First-principles data

r2SCAN+SOC predicts that AgAu₂CaIn₃Y₂ (space group Imm2) has a ΔH_f of -0.76 eV per atom.
LDA gives B substituting for C in Ti6CSb2 (space group P-62m) (1 in 6) (remark: doubtful: it includes the strain energy of another functional's geometry) a substitution energy E_sub of -0.58 eV.
PBEsol predicts that the neutral In_{La} defect (site 2 of 2) in intermetallic CaLa₃In₁₂ (space group P4/mmm) (32-atom simulation cell) has a density of electronic states g(E) within roughly 0.4 eV on either side of the Fermi level of 0.498 states/eV per atom.
HSE06 predicts that GeSi3 (space group Pmm2) has a computed largest gap near E_F of 0.775 eV and a computed gap between the highest occupied and lowest unoccupied levels of 0.775 eV.
HISS predicts that P substituting for O (site 8 of 8) in HfNbTi2O8 (space group Pmm2) (1 in 16) has a density of electronic states g(E) within roughly 0.4 eV on either side of the Fermi level of 0.116 states/eV per atom.
PBEsol gives CsH₅O₈P₂ (space group P-1) a computed largest gap near E_F of 5.469 eV and a computed gap between the highest occupied and lowest unoccupied levels of 5.469 eV.
PBEsol gives the (11-20) surface of SrPtGa (space group P-6m2) (8.6 Å film) (remark: doubtful) a density of electronic states g(E) within roughly 0.2 eV on either side of the Fermi level of 0.526 states/eV per atom.
r2SCAN gives intermetallic MgAuZn₂(100) (space group I4/mmm) (6.0 Å thin film) a ⟨d_NN⟩ of 2.735 angstrom, a slab thickness d between the centres of the outermost atoms of 4.498 angstrom and a shortest interatomic distance d_min of 2.700 angstrom.
PBEsol predicts that the Fe_{Mn} defect in intermetallic MnIr₂Co (space group P4/mmm) (1-in-8 replacement) has a substitution energy E_sub of 0.48 eV.
PBEsol gives intermetallic Mg₂In₅Bi(100) (space group Pbam) (6.8 Å thin film) (remark: doubtful: the cells may differ in a second way, such as a distortion that only some of them made, so their differences needn't come from the stated change) a workfunction of 4.10 eV.
HSE06 gives AsIn₇P₆ (space group R3m) a computed largest gap near E_F of 1.086 eV and a computed gap between the highest occupied and lowest unoccupied levels of 1.086 eV.
HSE06+D3(BJ) predicts that the B_{Se} defect (site 1 of 2) in gallium selenide GaSe (space group P-6m2) (1-in-16 replacement) has a computed largest gap near E_F of 1.053 eV, a computed gap between the highest occupied and lowest unoccupied levels of 0.000 eV and a highest spin moment of any atom of 0.054 μ_B. When undoped GaSe (hexagonal layered, P-6m2) is measured, the band gap is 2.01 eV (300 K, photoluminescence).
PBEsol gives the neutral Va_{Ti} defect in intermetallic TiV₄Cr (space group C2/m) (24-atom simulation cell) a density of electronic states g(E) within roughly 0.4 eV on either side of the Fermi level of 1.504 states/eV per atom.
PBEsol predicts that the (010) surface of CsHSe (space group P21/m) (11.1 Å film) has a γ_surf of 0.14 J/m2.
rVV10 predicts that Hf2ZrS2Se4 (space group C2/m) has a ΔH_f of -1.43 eV per atom.
SCAN predicts that Hf4TaNb2C7 (space group Cm) has a density of electronic states g(E) within roughly 0.4 eV on either side of the Fermi level of 0.252 states/eV per atom.
SOGGA predicts that the (11-20) surface of Au2SnSb (space group R-3m) (14.2 Å film) has a computed energy gap of 0.00 eV.
HISS predicts that the (010) surface of Mg4La2PtAg (space group Amm2) (6.6 Å film) (remark: doubtful: it includes the strain energy of another functional's geometry) has a γ_surf of 0.95 J/m2.
r2SCAN+SOC predicts that the Se_{As} defect (site 2 of 4) in ordered GaP₀.₃₇₅As₀.₅Sb₀.₁₂₅ (space group Pm) (1-in-8 replacement) (remark: doubtful: it includes the strain energy of another functional's geometry) has a substitution energy E_sub of 0.50 eV.
r2SCAN gives a neutral Pb-on-S antisite (site 1 of 3) in Pb8S7Se (space group Cmmm) (32-atom cell) (remark: doubtful: the moment doesn't fit the electron count, so bands are partly filled on this k-mesh) a computed gap between the highest occupied and lowest unoccupied levels of 0.000 eV.
HSE06 gives Sc3Cu2Zn3 (space group P-62m) a density of electronic states g(E) within roughly 0.4 eV on either side of the Fermi level of 0.623 states/eV per atom.
PET-OMAD-S (machine-learned potential) gives the neutral Vac_{Nb} defect (site 3 of 3) in titanium niobium nitride TiNb₂N₃ (space group P-6m2) (48-atom cell, μ_i = μ_i(pure element)) a formation enthalpy of 3.25 eV.
HSE06 gives CS₃Sc₄(100) (space group I4/mmm) (12.6 Å thin film) (remark: doubtful: it includes the strain energy of another functional's geometry) a γ_surf of 0.64 J/m2.
LDA gives the platinum palladium nickel silicide PtPdNi₂Si₂ (space group P4mm) a density of electronic states g(E) within roughly 0.4 eV on either side of the Fermi level of 0.206 states/eV per atom.